Simulation summary

| crystal | space group | method | formation energy per atom [eV atom⁻¹] | measured |
|---|---|---|---|---|
| K2LiGaF6 | Fm-3m | DFT (r2SCAN) | -3.1 | - |
| VPt3 | Pm-3m | DFT (r2SCAN) | -0.5 | VPt3 (I4/mmm): formation enthalpy -110 kJ/mol (direct synthesis calorimetry at 1473 K) |
| SmPtSn | P-62m | DFT (r2SCAN) | -1.2 | - |
| ZnAlON | Pmn21 | DFT (r2SCAN) | -1.7 | - |
| Ba3Au8 | C2/m | DFT (r2SCAN) | -0.7 | - |
| sodalite-type Mg4P6N12S | - | DFT (r2SCAN) | -1.0 | - |
| ScHfSi2 | Amm2 | DFT (r2SCAN) | -0.8 | - |
| Sr2NI | R-3m | r²SCAN+rVV10 | -1.4 | - |
| KCdSb | P4/nmm | DFT (r2SCAN) | -0.5 | - |
| Ca5TaN5 | Pbcm | DFT (r2SCAN) | -1.3 | - |
| LaNiGe2 | Cmcm | DFT (r2SCAN) | -0.8 | - |
| Sc2TcSi2 | P4/mbm | DFT (r2SCAN) | -0.8 | - |
| GeH3Cl | Cmc21 | rev-vdW-DF2 | -0.2 | - |
| Sr3Ni2O5 | Immm | DFT (r2SCAN) | -2.2 | - |
| MnSn2O6 | Pbcn | DFT (r2SCAN) | -1.9 | - |
| C14 Laves phase Na2Ba | - | DFT (r2SCAN) | 0.0 | - |
| Nb2VB6 | P6/mmm | DFT (r2SCAN) | -0.8 | - |
| Cs3HgI5 | Pbca | r²SCAN+rVV10 | -1.3 | - |
| Hg5TeS4 | P3m1 | r²SCAN+rVV10 | -0.2 | - |
| Dy3SbO3 | C2/m | r²SCAN+rVV10 | -3.2 | - |
| rock-salt CaO | Fm-3m | r²SCANh | -3.2 | formation enthalpy -635.09 kJ/mol (lime, 298 K, calorimetry) |
| BeHgSi2P4 | I-4 | r²SCANh | -0.3 | - |
| defect chalcopyrite CdIn2Se4 | I-4 | HSE06+D3 | -0.7 | - |
| YMoF6 | R-3 | r²SCANh | -3.6 | - |
| Mn3Pt5 | Cmmm | DFT (r2SCAN) | -0.6 | - |
| TlNi3O6 | C2/m | DFT (r2SCAN) | -1.0 | - |
| AgAlS2 | P3m1 | DFT (r2SCAN) | -0.8 | - |
| ScNi5 | P6/mmm | DFT (r2SCAN) | -0.3 | - |
| Cs2CoO3 | Cmce | r²SCAN+U | -1.4 | - |
| α-ThSi2-type LaSi2 | I41/amd | DFT (r2SCAN) | -0.7 | formation enthalpy -183 kJ/mol, or -0.633 eV/atom (298 K) |
| CaGeF6 | R-3 | DFT (r2SCAN) | -3.3 | - |
| Zr3InH2 | Ama2 | DFT (r2SCAN) | -0.4 | - |